Computed values

cubic ZnNi3 (space group Pm-3m) | r²SCAN+rVV10 | net spin moment: 0.4 μ_B/atom
Sr2TiNbO6 (space group P4/mmm), +3% biaxial strain in the (001) plane | MACE-MPA-0 (machine-learned potential) (remark: without LO-TO splitting) | highest phonon wavenumber at q = 0 (without LO–TO splitting): 609 cm-1
trigonal MoW2Se9 (space group P-3m1) | AM05 | E_form: 0.2 eV/atom
hcp Nb (space group P6_3/mmc) | r2SCAN (remark: doubtful: it includes the strain energy of another functional's geometry) | energy relative to bcc: 310.6 meV per atom
rhombohedral Ag2Br3 (space group R-3c) | r2SCAN | DOS near EF (about ±0.2 eV): 1.058 states/eV per atom
tetragonal AlGa2As3 (space group I-4m2) | PBE | polycrystalline transverse sound velocity: 2.974 km/s | θD from the mean sound velocity: 341.7 K
high quartz (SiO2), +1.5% biaxial strain in the (0001) plane | PBE0@PBE | computed lowest direct bandgap: 8.361 eV; vs measured: unstrained SiO2 (P42/mnm): optical gap = 8.75 eV (single crystal, 290 K, optical absorption threshold)
tetragonal Cu2SrSb2 (space group P-4m2) | LDA | V/N: 23 A^3/atom
orthorhombic Mg3SSe2 (space group Imm2) | SCAN | electron effective mass m*: 0.23 m₀
open-framework Si (Si24) | PBE | computed bandgap energy: 0.5 eV; vs measured: band gap = 1.29 eV (powder, optical absorption edge)
orthorhombic Cd3SeTe2 (space group Imm2) | PBEsol | V/N: 32 A^3/atom
rhombohedral ScCsCl4 (space group R-3m) | PBEsol | computed bandgap energy: 2.8 eV
monoclinic Bi2AgS3Br (space group P2_1/m) | PBEsol | shortest Bi–neighbor distance in the first coordination shell: 2.597 Å | distance from bismuth to the furthest atom in its first coordination sphere: 3.250 Å
Ta2VSi6 (space group C222), +1.5% biaxial strain in the (001) plane | PBE | distance from silicon to the furthest atom in its first coordination sphere: 2.907 Å | lattice strain Δd/d0 of the (001) planes: -0.505 %
dhcp Al (space group P63/mmc) | EAM (force field) | V/N: 17 A^3/atom; vs measured: Al (Fm-3m): volume = 16.41 Å³/atom (diffraction)
hexagonal CuTi (space group P-6m2) | PBEsol | E_form: 0.1 eV/atom; vs measured: CuTi (P4/nmm): formation enthalpy = -19.2 kJ/mol (powder, high-temperature calorimetry)
Ga3NO3 (space group R-3m), +2% uniaxial strain along [11-20], other dimensions held | CHGNet 0.3.0 (machine-learned potential) | ΔE vs. the undeformed cell: 2.817 meV per atom | uniaxial stress (tension positive): 4.313 GPa
hexagonal Y4As2Te3 (space group P-6m2) | LDA | E_form: -1.0 eV/atom
ScGaB2N4 (space group P-42m), -0.8% uniaxial strain along [110] | SevenNet-0 (machine-learned potential) | V/N: 9 A^3/atom
tetragonal Fe2VTi (space group P4/mmm), +2.4% uniaxial strain along [001] | LDA | DOS near EF (about ±0.2 eV): 1.074 states/eV per atom | Fermi-surface average of vF: 2.197 10⁵ m/s | spin polarisation near the Fermi level: 35.07 % | maximum site-projected spin moment: 0.348 μ_B
anti-rutile Ti2N, -3% uniaxial strain along [100] | PBE | lattice constant c: 3.039 Å | crystallographic density Dx: 4.950 g/cc | average nearest-neighbor distance: 2.074 Å | shortest Ti–neighbor distance in the first coordination shell: 2.074 Å | distance from titanium to the furthest atom in its first coordination sphere: 2.075 Å | mean lateral strain ε_lat: 1.000 %; vs measured: unstrained Ti2N (P42/mnm): density = 4.91 g/cm³ (X-ray density); unstrained Ti2N (β, TiO2 type, P42/mnm): a = 4.946, c = 3.03 Å
hexagonal MnNbSi (space group P-62m), +3% biaxial strain in the (0001) plane | PET-OMat-S (machine-learned potential) | V/N: 14 A^3/atom; vs measured: unstrained MnNbSi (P-62m): volume = 14.07 Å³/atom (diffraction)
trigonal Al2InBP4 (space group P3m1), -0.75% uniaxial strain along [0001] | GFN1-xTB (tight binding) | ΔE vs. the undeformed cell: 0.554 meV per atom | uniaxial stress (tension positive): -1.153 GPa
cubic ordered Si0.875Ge0.125 (space group P-43m) | HSE06 | computed bandgap energy: 1.0 eV